Calculated properties

With HSE, we obtain for monoclinic Mg₃Hg₂SeTe₄ in #8 a cell length a of 7.849 Å, a b of 4.554 Å, a lattice parameter c of 18.61 Å, a density of 5.361 g/cm^3, an average nearest-neighbour interatomic distance of 2.760 Å and an average distance between Se and its 4 nearest neighbours of 2.689 Å.
With r²SCAN, we obtain for the (110) surface of tetragonal Zr₂RuPd in #123 (d_slab = 4.6 Å) a surface energy of 1.52 J m⁻².
Calculations on a neutral P vacancy in InPO4 in I-4 (30-atom cell) with r²SCAN (remark: doubtful: two programs disagree under PBEsol) yield a total spin magnetic moment of the cell of 1 μ_B.
With GGA-PBEsol, we obtain for a neutral Se vacancy (next to 2 Ag and 2 Sn) in Ag2SnSe3 in Cm (36-atom cell, from the pure elements) a formation enthalpy of 1.57 eV.
With SevenNet-l3i5 (machine-learned potential), we obtain for the (101) surface of tetragonal HfZr₂Ga₂ in #127 (d_slab = 11.5 Å) a surface energy of 1.56 J m⁻².
Calculations on orthorhombic Ga₈P₆AsSb in #38 with HSE yield a calculated largest eigenvalue gap in the neighborhood of the Fermi level of 1.527 eV and a calculated energy of the lowest unoccupied state relative to the highest occupied state of 1.527 eV.
With r²SCAN+SOC, we obtain for orthorhombic HfPt₃Pd₄ in #71 a DOS within ~0.2 eV of EF of 0.807 states/eV per atom.
Calculations on an antimony dopant on a phosphorus site (SbP) (site 2 of 2) in monoclinic HgP₂ in #8 (site fraction 1/24) with rVV10 yield a calculated largest eigenvalue gap in the neighborhood of the Fermi level of 0.546 eV and a calculated energy of the lowest unoccupied state relative to the highest occupied state of 0.546 eV.
Calculations on a tungsten dopant on a hafnium site (WHf) (site 4 of 5) in orthorhombic Hf₇TiC₂N₂ in #25 (site fraction 1/21) with TM yield a DOS within ~0.4 eV of EF of 0.462 states/eV per atom.
Calculations on a carbon dopant on an oxygen site (CO) in trigonal SrRu₂O₆ in #162 (16.7% C-doped) with HSE (remark: doubtful) yield a total spin magnetic moment of the cell of 0.000 μ_B and a largest atomic spin magnetic moment of 0.073 μ_B.
With LAK, we obtain for a titanium dopant on an antimony site (TiSb) in monoclinic RhSbO₄ in #14 (25% Ti-doped) (remark: doubtful) a total spin magnetic moment of the cell of 0.003 μ_B and a largest atomic spin magnetic moment of 0.004 μ_B.
With SOGGA, we obtain for monoclinic Hf₂TiSnTe₅S₃ in #6 (remark: doubtful: it includes the strain energy of another functional's geometry) an enthalpy of formation of -0.77 eV atom⁻¹.
Calculations on a tellurium dopant on a tin site (TeSn) in antiperovskite Ba₃SnO in #221 (site fraction 1/7) with r²SCAN yield a calculated energy of the lowest unoccupied state relative to the highest occupied state of 0.000 eV.
With mTASK, we obtain for the (100) surface of FePtNi2 in I-4m2 (7.3 Å film) a DOS within ~0.2 eV of EF of 0.714 states/eV per atom, a spin polarization P close to the Fermi level of -71.48 % and a largest atomic spin magnetic moment of 3.574 μ_B.
With GGA-PBEsol, we obtain for a neutral missing fluorine atom (VF) (3-fold site) in tetragonal LiCaUF₈ in #82 (periodic cell with 33 atoms) (remark: doubtful: the result may have an error that comes from the set-up or the analysis) an average outward relaxation of the first-neighbor shell around the defect of 0.758 Å.
Calculations on Ge substituting for Te (3-fold site) in SnSb2Te4 in R-3m (1 in 16) with HSE yield a calculated largest eigenvalue gap in the neighborhood of the Fermi level of 0.237 eV and a calculated energy of the lowest unoccupied state relative to the highest occupied state of 0.000 eV.
With r²SCAN, we obtain for Sn5GeSi5C in Cm an energy relative to the composition-weighted average of Sn₆Si₅C and Ge₆Si₅C in their Cm forms of 27.32 meV/atom.
With DFT-LDA, we obtain for double perovskite Sr₂CuWO₆ a DOS within ~0.2 eV of EF of 0.326 states/eV per atom and a largest atomic spin magnetic moment of 0.000 μ_B. In experiments on Sr2CuWO6 (I4/m), the ordered moment is 0.57 μB (for Cu, 3 K, high-flux neutron powder diffraction).
Calculations on a copper dopant on a silicon site (CuSi) in trigonal TaSi₂ in #153 (site fraction 1/18) with r²SCAN yield a cell length a of 4.776 Å, a lattice parameter c of 6.580 Å, an average distance from the dopant site to its 14 nearest neighbors of 2.827 Å and a change in average atomic volume of 0.216 %.
With GGA-PBEsol, we obtain for tetragonal Hf₅MoSi₄ in #83 a calculated VBM–CBM gap of 0.00 eV.
Calculations on tetragonal U₂N₂Te in #139 with HISS yield a net magnetization of 0.80 μB/atom.
With PET-OMAD-S (machine-learned potential), we obtain for the (010) surface of orthorhombic Mg₄La₂PtCu in #38 (d_slab = 4.3 Å) a surface energy of 0.80 J m⁻².
With SCAN+rVV10, we obtain for a neutral Cu interstitial in Cd5S2Se2Te in P1 (30-atom cell) a calculated largest eigenvalue gap in the neighborhood of the Fermi level of 0.510 eV and a calculated energy of the lowest unoccupied state relative to the highest occupied state of 0.000 eV.
Calculations on the (100) surface of monoclinic Ni₄Au₂Sn₇ in #12 (d_slab = 19.7 Å) with HSE (remark: doubtful: it includes the strain energy of another functional's geometry) yield a surface energy of 0.89 J m⁻².
With r²SCAN, we obtain for a neutral Zr vacancy (site 4 of 4) in HfZr4Nb2N7 in Cm (42-atom cell, from the pure elements) a formation enthalpy of 2.47 eV.
With r²SCAN, we obtain for a neutral nitrogen interstitial (Nᵢ) in tetragonal Hf₄NbN₄ in #87 (periodic cell with 36 atoms) a DOS within ~0.4 eV of EF of 0.291 states/eV per atom.
Calculations on a (110)-oriented slab of Sr₂Cu (thickness of about 8 Å, with substitution of the outermost Cu by Au) with DFT-LDA yield a DOS within ~0.2 eV of EF of 1.081 states/eV per atom.
With WC, we obtain for the (110) surface of cubic ZrRhAs in #216 (d_slab = 6.4 Å) a work function φ of 3.74 eV.
With BEEF-vdW, we obtain for trigonal VCo₂NiSi₅ in #156 (remark: doubtful: it includes the strain energy of another functional's geometry) an enthalpy of formation of -0.36 eV atom⁻¹.
Calculations on the (10-11) surface of rhombohedral NbAu₄ in #166 (d_slab = 10.0 Å) with BEEF-vdW yield a DOS within ~0.2 eV of EF of 0.419 states/eV per atom.
With HSE, we obtain for the (100) surface of tetragonal Ru₂CuAl₃ in #129 (d_slab = 10.6 Å) (remark: doubtful: it includes the strain energy of another functional's geometry) a surface energy of 1.99 J m⁻².
Calculations on In4Al2N5As in Cm with MS1 yield a DOS within ~0.4 eV of EF of 0.071 states/eV per atom.